First-principles data

Q: What does GFN1-xTB (tight binding) give for ZrTi3Se8 [Cm]?
A: The computed band gap is 0.2 eV.

Experimentally, unstrained Cu3Sn (Cmcm) has a band gap of 0 eV (metallic, no gap).
Q: What does r2SCAN+SOC give for Cu3Sn [P63/mmc] (+1% biaxial strain in the (0001) plane)?
A: The computed band gap is 0.0 eV.

When ZnTa2O6 (Pbcn) is measured, the band gap is 4.36 eV.
Q: What does HSE give for orthorhombic ZnTa₂O₆ (zinc tantalate) [Imm2, no. 44]?
A: The computed band gap is 4.5 eV.

Task: estimate the GGA-PBEsol result for tetragonal ordered Hf₀.₅Zr₁.₅Zn [P4mm, no. 99] (in the unit cell of HfZr₃Au₂).
Answer: computed band gap 0.0 eV

Task: estimate the DD-r2SCANH result for LiScAlBiO6 [R3] (+3% uniaxial strain along [1-100]).
Answer: computed band gap 3.4 eV

Q: What does HISS+SOC give for trigonal TlSiTe₃ [P3̄1m, no. 162]?
A: The computed band gap is 0.0 eV.

Task: estimate the HSE06+D3(BJ) result for rhombohedral VTi₂Se₆ [R3̄, no. 148] (in the unit cell of SnTi₂Se₆).
Answer: computed band gap 0.0 eV

Q: What does HSE give for tetragonal NiRh₂Zn₃ [P4/mmm, no. 123] (in the unit cell of NiAu₂Zn₃)?
A: The computed band gap is 0.0 eV.

Q: What does GFN1-xTB (tight binding) give for monoclinic Mo₂WSe₆ [Cm, no. 8] (external pressure of 1 GPa) (remark: doubtful: it relaxed to a cell whose proportions differ from the given one's by over 8%)?
A: The computed band gap is 1.1 eV.

Q: What does BEEF-vdW give for ZrPdZnIn [Imm2]?
A: The computed band gap is 0.0 eV.

Q: What does HSE give for tetragonal TaRu₂Co [P4/mmm, no. 123]?
A: The computed band gap is 0.0 eV.

Task: estimate the HSE12 result for W2CrS4Se2 [P3m1].
Answer: computed band gap 1.2 eV

Task: estimate the r²SCAN result for hexagonal Cu₃Ag₃Al₂ [P6̄2m, no. 189] (in the unit cell of Au₃Ag₃Al₂).
Answer: computed band gap 0.0 eV

Task: estimate the DFT-LDA result for ilmenite-type nickel titanium trioxide (uniaxially strained by +1.5% along [11̄00]) (remark: not the ground state).
Answer: computed band gap 0.6 eV

Task: estimate the r²SCAN result for rhombohedral SnPbTe₂ [R3̄m, no. 166].
Answer: computed band gap 0.6 eV

Task: estimate the HSE result for trigonal Sn₂CdS₂Se [P3m1, no. 156].
Answer: computed band gap 0.5 eV

Task: estimate the MS-B86bl result for tetragonal YZr₂N₃ [I4/mmm, no. 139] (-1% biaxial strain parallel to (001)).
Answer: computed band gap 0.0 eV

Q: What does rVV10 give for tetragonal PbCl₄ (tetrachloroplumbane) [I4̄2m, no. 121]?
A: The computed band gap is 1.2 eV.

Q: What does vdW-DF-cx give for hexagonal BiSeCl (bismuth selenide chloride) [P6₃mc, no. 186]?
A: The computed band gap is 1.2 eV.

Task: estimate the HSE result for tetragonal NbCu₃ [P4/mmm, no. 123].
Answer: computed band gap 0.0 eV

Task: estimate the HISS result for tetragonal CdY₂Ag [P4/mmm, no. 123] (+1.2% biaxial strain parallel to (001)).
Answer: computed band gap 0.0 eV

As measured, unstrained Ba2InO3F (P4/nmm) has a band gap of 4.28 eV (powder, diffuse reflectance).
Q: What does HSE give for tetragonal Ba₂InO₃F [P4/nmm, no. 129] ((001) in-plane biaxial strain of +2%, no out-of-plane cell relaxation)?
A: The computed band gap is 3.4 eV.

Q: What does HSE give for monoclinic CsK₂RbAu₂P₂ [Pm, no. 6]?
A: The computed band gap is 1.5 eV.

Task: estimate the HSE result for tetragonal BaZn₂AgGe [I4mm, no. 107].
Answer: computed band gap 0.0 eV